DFT results

Q: What does DFT (r2SCAN) give for Sc3NbO in Pm-3m, cubic?
A: The volume is 17 Å³ per atom.

Task: estimate the DFT (r2SCAN) result for Cr2GaGe in P4/mmm, tetragonal.
Answer: volume 15 Å³ per atom

Task: estimate the r2SCANh result for GaAlO3 in Pna21, orthorhombic.
Answer: volume 9 Å³ per atom

Q: What does r2SCANh give for CsAuI4O12 in P-1, triclinic?
A: The volume is 17 Å³ per atom.
Experimentally, CsAuI4O12 (P-1) has a volume of 17.04 Å³/atom (293 K, diffraction).

Task: estimate the DFT (r2SCAN) result for AgBi2Te4 in R-3m.
Answer: volume 35 Å³ per atom

Q: What does r2SCAN+U+rVV10 give for FeBr2 in Pbcn, orthorhombic?
A: The volume is 24 Å³ per atom.
Experimentally, FeBr2 (P-3m1) has a volume of 25.63 Å³/atom (293 K, diffraction).

Task: estimate the DFT (r2SCAN) result for ZrSnGe2 in C2/m, monoclinic.
Answer: volume 21 Å³ per atom

Task: estimate the r2SCAN+rVV10 result for IrPtSnSiSb in P1, triclinic.
Answer: volume 19 Å³ per atom

Q: What does DFT (r2SCAN) give for La2ScNiPt2C4 in Pmm2, orthorhombic?
A: The volume is 16 Å³ per atom.

Task: estimate the DFT (r2SCAN) result for ZrCo2Ag in P3, trigonal.
Answer: volume 15 Å³ per atom

Task: estimate the DFT (r2SCAN) result for SrCoPd in Imma, orthorhombic.
Answer: volume 19 Å³ per atom

Task: estimate the DFT (r2SCAN) result for WNi3 in C2/m.
Answer: volume 12 Å³ per atom

Task: estimate the r2SCAN+U result for VO in C2/m.
Answer: volume 11 Å³ per atom
Experiment gives VO (Fm-3m) a volume of 8.57 Å³/atom (diffraction).

Task: estimate the DFT (r2SCAN) result for Hf2Ni5N in Pm, monoclinic.
Answer: volume 12 Å³ per atom

Task: estimate the DFT-PBEsol result for U3Si in I4/mmm, tetragonal.
Answer: volume 18 Å³ per atom
Experiment gives U3Si (Pm-3m) a volume of 20.52 Å³/atom (diffraction).

Q: What does DFT (r2SCAN) give for LiGeBO3 in Cc, monoclinic?
A: The volume is 12 Å³ per atom.

Q: What does DFT (r2SCAN) give for Ti5Ge in Cmmm, orthorhombic?
A: The volume is 17 Å³ per atom.

Q: What does r2SCAN+rVV10 give for CoMn2S3 in P-4m2?
A: The volume is 20 Å³ per atom.

Task: estimate the DFT (r2SCAN) result for MnMoN2 in R3m, rhombohedral.
Answer: volume 10 Å³ per atom

Q: What does DFT (r2SCAN) give for MgMnB4 in Pbam, orthorhombic?
A: The volume is 9 Å³ per atom.

Task: estimate the r2SCAN+rVV10 result for CuPtMo2S6 in P2/m, monoclinic.
Answer: volume 18 Å³ per atom

Q: What does DFT (r2SCAN) give for CaMn3O4 in P63mc, hexagonal?
A: The volume is 14 Å³ per atom.

Q: What does DFT (r2SCAN) give for AgAlTi2O6 in Immm, orthorhombic?
A: The volume is 14 Å³ per atom.

Task: estimate the DFT (r2SCAN) result for Nb2Cr4C3 in C2/m, monoclinic.
Answer: volume 11 Å³ per atom